Computed values

Ta (elemental tantalum) in Im-3m; PBEsol; DOS within ~0.4 eV of EF 1.274 states/eV per atom; direction-averaged Drude plasma frequency 9.091 eV; (ρλ)_avg over directions 4.132 10⁻¹⁶ Ω m² [experiment: plasma energy 6.2 eV]
PtPdSi2 in Pmn21, (010) surface, film 16.7 angstroms in thickness; PBEsol; DOS within ~0.2 eV of EF 0.363 states/eV per atom
GeCr2SiTe6 in R3; PBE+D3(BJ); maximum site-projected spin moment 2.965 μB
MoGeSi in Cmcm, (001) surface, film 7.0 angstroms in thickness; PBE; electron work function 4.23 eV
SnSiO4 in Pmn21, (100) surface, film 4.5 angstroms in thickness; PBEsol (remark: doubtful: it includes the strain energy of another functional's geometry); surface formation energy 1.96 J/m2
W3MoS5Se3 in Cm, Bi atom occupying a Se lattice site (Bi_{Se}) (site 1 of 3), site fraction 1/6; r2SCAN+rVV10 (remark: doubtful: the moment doesn't fit the electron count, so bands are partly filled on this k-mesh); net spin magnetization integrated over the cell 0.875 μB; maximum site-projected spin moment 0.147 μB
Mg2Zn5O7 in R3m, In atom occupying a Mg lattice site (In_{Mg}) (site 2 of 2), site fraction 1/6; PBEsol; calculated HOMO-LUMO gap 0.000 eV
LuIn3 in Pm-3m; PBEsol (remark: doubtful); DOS within ~0.4 eV of EF 0.364 states/eV per atom
Mg3Au, (0001) film, approximately 13 Å thick, with In on the outermost Mg sites; PBEsol; DOS within ~0.2 eV of EF 0.515 states/eV per atom
Na2LiN3O6 in Imm2, (010) surface, film 10.3 angstroms in thickness; PBEsol; surface formation energy 0.19 J/m2
SnS2 (stannic sulfide), Se atom occupying a S lattice site (Se_{S}) in a sheet, site fraction 1/24; HSE06; electron affinity (EA) 4.91 eV
Sb2Se2Te in R3m, sheet, 1 layer; LDA (remark: doubtful); ionization potential 5.55 eV
Li2SeO4 (lithium selenate) in P21/c; PBEsol; V/N 13.0 Å³/atom [experiment: Li2SeO4 (R-3): volume 12.41 Å³/atom (diffraction)]
Al2AsSb in Pmn21; PBE; V/N 26.7 Å³/atom
α-trigermanium tetranitride, neutral vacancy on the N sublattice (V_{N}) (site 4 of 4), supercell of 28 atoms; PBEsol; average outward relaxation of the first-neighbor shell around the defect -0.093 Å; maximum change in position of a host atom 0.093 Å
Ta2NbN3 in P-6m2; PBE; lattice parameter along the a axis 2.954 Å; c-axis lattice parameter 8.684 Å
Ru2IrNi2Al5 in P4mm, (110) surface, film 8.4 angstroms in thickness; PBE; electron work function 4.95 eV
CdAl2SO3 in R-3m; SCAN (remark: doubtful: it includes the strain energy of another functional's geometry); ΔE_mix vs. Fd-3m CdAl2O4 and Fd-3m CdAl2S4 183.2 meV per atom
LaRhGe3 in I4mm, (100) surface, 4.5 Å film; r2SCAN; DOS within ~0.2 eV of EF 0.715 states/eV per atom
In2PSb in R-3m; PBEsol; DOS within ~0.4 eV of EF 0.447 states/eV per atom
ZrMoIr2Si2 in Pmn21; r2SCAN; formation energy -0.89 eV/atom
zincblende indium monophosphide, (110) surface, film 8.3 angstroms in thickness; PBEsol; surface formation energy 0.67 J/m2 [experiment: surface energy 0.86 J/m² (single crystal, (110) face, indentation bend fracture)]
Ge2Si in P3m1, neutral vacancy on the Ge sublattice (V_{Ge}) (site 7 of 8), supercell of 36 atoms; PBE; average outward relaxation of the first-neighbor shell around the defect -0.256 Å; maximum change in position of a host atom 0.306 Å
TiZrPTe2, neutral vacancy on the Te sublattice (V_{Te}) (next to 3 Ti) in a sheet, relative to the pure elements, supercell of 35 atoms; PBEsol; formation enthalpy 1.78 eV
Ba2Mg in I4/mcm; MACE-MPA-0 (machine-learned potential); formation energy 0.01 eV/atom
As2SeS2, sheet; r2SCAN (remark: doubtful: it includes the strain energy of another functional's geometry); mixing enthalpy ΔH_mix with respect to As2S3 and As2Se3 in the same 2D structure 5.065 meV per atom
GePbCSn in R3m, (11-20) surface, film 8.1 angstroms in thickness; PBE+D3(BJ); surface formation energy 0.80 J/m2
rock-salt KCl in Fm-3m, Te substituting for Cl, 1 in 16; PBEsol; lattice parameter along the a axis 6.280 Å; mean dopant-site bond length (CN = 6) 3.311 Å; ΔV_atom/V_atom 3.099 %
ilmenite cadmium metatitanate, (10-11) surface, film 4.3 angstroms in thickness; r2SCAN (remark: doubtful: it includes the strain energy of another functional's geometry); surface formation energy 1.13 J/m2
Be3Mn in Pm-3m, (111) surface, film 11.2 angstroms in thickness; PBEsol; avg. NN distance rNN 2.210 Å; film thickness measured between the outermost atomic centers 9.433 Å; shortest interatomic contact 2.124 Å
Cu3Ni in Pm-3m; PBE; direction-averaged Drude plasma frequency 5.963 eV; (ρλ)_avg over directions 7.955 10⁻¹⁶ Ω m²; mixing energy relative to Ni and Cu in the Fm-3m structure 13.98 meV per atom
GaInPSb in R3m, (11-20) surface, film 4.2 angstroms in thickness; PBEsol; avg. NN distance rNN 2.431 Å; film thickness measured between the outermost atomic centers 2.883 Å; shortest interatomic contact 2.318 Å